Simulation summary

When Hf2Nb3N5 (I4/mmm) is calculated with DFT (LDA), the average volume per atom is 11 Å3/atom.

In experiments on CuGaCl4 (P-42c), the volume is 24.90 Å³/atom (288 K, diffraction). We ran PBE+D3(BJ) on CuGaCl4 (P2/m) and found that its average volume per atom is 21 Å3/atom.

When TaWMo2Se8 (Cm) is calculated with GFN1-xTB (tight binding), the average volume per atom is 19 Å3/atom.

We ran DFT-PBE on VNbCP (P-6m2) and found that its average volume per atom is 12 Å3/atom.

Experiment gives Ni (Fm-3m) at ambient pressure a volume of 10.94 Å³/atom (diffraction). When Ni (I4/mmm) (8 GPa) is calculated with DFT (LDA), the average volume per atom is 10 Å3/atom.

When Ru4Pt2NiAl7 (P4mm) is calculated with PET-MAD-S 1.6 (machine-learned potential), the average volume per atom is 13 Å3/atom.

When CoNiSi4 (R-3m) ((0001) biaxial strain, ε = -2%) is calculated with DFT (LDA), the average volume per atom is 12 Å3/atom.

We ran Tersoff (force field) on ordered Ge0.75Si0.25 (P3m1) and found that its average volume per atom is 22 Å3/atom.

When ordered GeSe0.5S0.5 (Pmc2_1) is calculated with DFT-PBEsol, the average volume per atom is 21 Å3/atom.

We ran DFT-PBE on SnSi2C3 (P3m1) and found that its average volume per atom is 12 Å3/atom.

In the lab, Mn4N (Pm-3m) shows a volume of 11.57 Å³/atom (diffraction). When antiperovskite Mn4N (Pm-3m) is calculated with PET-OMat-S (machine-learned potential), the average volume per atom is 11 Å3/atom.

Experimentally, K (Im-3m) at ambient pressure has a volume of 72.23 Å³/atom (78 K, diffraction). We ran PET-MAD-S 1.6 (machine-learned potential) on K (Im-3m) (at 1 GPa) and found that its average volume per atom is 61 Å3/atom.

When PdPtAu2 (P-6m2) is calculated with EAM (force field), the average volume per atom is 16 Å3/atom.

When LiAlF4 (Cmmm) is calculated with DFT-PBEsol, the average volume per atom is 10 Å3/atom.

When GeH (P4_2/mmc) is calculated with PET-MAD-S 1.6 (machine-learned potential) (remark: doubtful: it relaxed to a cell whose proportions differ from the given one's by over 8%), the average volume per atom is 12 Å3/atom.

When ZrSi3C2Ge2 (R3m) (at 2.5 GPa) is calculated with DFT-PBEsol, the average volume per atom is 15 Å3/atom.

When Ge3Si5 (Amm2) (+1% biaxial strain in the (100) plane) is calculated with Tersoff (force field), the average volume per atom is 21 Å3/atom.

We ran rev-vdW-DF2 on Sc2Ge3Te6 (R3m) ((0001) biaxial strain, ε = +1%) and found that its average volume per atom is 29 Å3/atom.

We ran MACE-MPA-0 (machine-learned potential) on ordered GeZr0.5Ti0.5O3 (I4mm) and found that its average volume per atom is 14 Å3/atom.

We ran DFT-PBEsol on La2ScAlO6 (P4/mmm) and found that its average volume per atom is 12 Å3/atom.

We ran rigid-ion Morse (force field) on BaSrZr2O6 (Amm2) (+2.4% biaxial strain in the (100) plane) (remark: doubtful) and found that its average volume per atom is 15 Å3/atom.

We ran MACE-MPA-0 (machine-learned potential) on RhNiAl2 (P4/mmm) (at 4.5 GPa) and found that its average volume per atom is 13 Å3/atom.

We ran DFT-r2SCAN on YGa3Al4N8 (Cm) and found that its average volume per atom is 12 Å3/atom.

When ordered Mo0.5W0.5 (P3m1) is calculated with DFT-r2SCAN, the average volume per atom is 16 Å3/atom.